{"compound": "Bi2O2Se", "space_group": "I4/mmm", "system": "(100) surface, 7.9 Å film", "method": "HSE06 hybrid DFT", "ionization energy [eV]": 5.4, "experimental value": "Bi2O2Se (I4/mmm): ionisation energy = 5.1 eV (n-type, valence band level)"}
{"compound": "silica (SiO2)", "space_group": "I41/amd", "system": "(1 0 0) face, 5.3 Å thick film", "method": "PBE0@PBE", "ionization energy [eV]": 8.7, "experimental value": "SiO2 (amorphous): ionisation energy = 9.4 eV"}
{"compound": "InGaO3", "space_group": "R3c", "system": "(11-20) face, 10.5 Å thick film", "method": "DFT (PBEsol)", "ionization energy [eV]": 7.0}
{"compound": "chalcopyrite copper gallium diselenide", "space_group": "I-42d", "system": "(1 1 0) face, 4.0 Å thick film", "method": "DFT (PBE)", "ionization energy [eV]": 5.6}
{"compound": "orthorhombic GeS", "space_group": "Pnma", "system": "sheet, 3 layers", "method": "rev-vdW-DF2", "ionization energy [eV]": 5.1, "experimental value": "GeS (orthorhombic (GeS-type, Pnma)): ionisation energy = 5.7 eV (photoemission)"}
{"compound": "h-BN-type magnesium oxide", "system": "(0001) face, 12.7 Å thick film", "method": "revPBE+D3", "ionization energy [eV]": 5.3, "experimental value": "MgO (Fm-3m): ionisation energy = 9.1 eV (UPS)"}
{"compound": "ZrSnS4", "space_group": "C2/m", "system": "freestanding sheet, 1 layer thick", "method": "DFT-LDA", "ionization energy [eV]": 6.6}
{"compound": "Mo2S3Te", "space_group": "P21/m", "system": "freestanding sheet, 1 layer thick", "method": "r2SCAN+rVV10", "remark": "doubtful", "ionization energy [eV]": 5.2}
{"compound": "KSbSe2", "space_group": "P2/c", "system": "(001) surface, 18.8 Å film", "method": "DFT (PBE)", "ionization energy [eV]": 4.9}
{"compound": "PbGeS2", "system": "freestanding sheet", "method": "HSE06 hybrid DFT", "ionization energy [eV]": 4.6}
{"compound": "Bi2SSeTe", "space_group": "R3m", "system": "freestanding sheet, 3-layer slab", "method": "optB88-vdW", "remark": "doubtful", "ionization energy [eV]": 4.7}
{"compound": "SiGe", "space_group": "R-3m", "system": "(11-20) face, slab thickness 3.9 Å, H-passivated", "method": "HSE06@PBE", "ionization energy [eV]": 5.4}
{"compound": "beta-sodium disulfide", "system": "(11-20) face, 4.5 Å thick film", "method": "DFT-LDA", "ionization energy [eV]": 3.8}
{"compound": "Ag2BrI", "space_group": "R3m", "system": "(11-20) surface, 6.7 Å film", "method": "DFT (PBE)", "ionization energy [eV]": 5.7}
{"compound": "Al2PAs", "space_group": "R3m", "system": "(11-20) face, 9.9 Å thick film", "method": "DFT-LDA", "ionization energy [eV]": 5.7}
{"compound": "α-magnesium hydride", "system": "(1 0 0) face, 6.8 Å thick film", "method": "DFT (PBE)", "ionization energy [eV]": 6.0}
{"compound": "In6TeSSe4", "space_group": "Cm", "system": "freestanding sheet, 2-layer slab", "method": "r2SCAN+D4", "remark": "doubtful", "ionization energy [eV]": 5.7}
{"compound": "wurtzite magnesium telluride", "space_group": "P63mc", "system": "(10-10) face, 16.0 Å thick film", "method": "PBE+D3(BJ)", "ionization energy [eV]": 5.8}
{"compound": "HfSn3Se8", "space_group": "P-3m1", "system": "freestanding sheet, 2-layer slab", "method": "PBE+D3(BJ)", "ionization energy [eV]": 6.0}
{"compound": "Li2Bi2Se3S", "space_group": "Imm2", "system": "(1 0 0) face, 11.2 Å thick film", "method": "PBE0@PBE", "ionization energy [eV]": 5.5}
{"compound": "Ge2STe", "space_group": "Cm", "system": "(0 1 0) face, 16.1 Å thick film", "method": "DFT (PBE)", "ionization energy [eV]": 4.9}
{"compound": "rutile SnO2", "space_group": "P42/mnm", "system": "(001) surface, 8.1 Å film", "method": "r2SCAN meta-GGA", "ionization energy [eV]": 6.8, "experimental value": "SnO2 (P42/mnm): ionisation energy = 8.6 eV"}
{"compound": "SnSSe", "space_group": "Imma", "system": "(1 1 0) face, 5.3 Å thick film", "method": "HSE06@PBE", "ionization energy [eV]": 6.3}
{"compound": "δ-GaSe", "space_group": "P63mc", "system": "sheet, 1 layer", "method": "PBE0@PBE", "ionization energy [eV]": 6.7, "experimental value": "GaSe (phase not stated): ionisation energy = 5.4 eV"}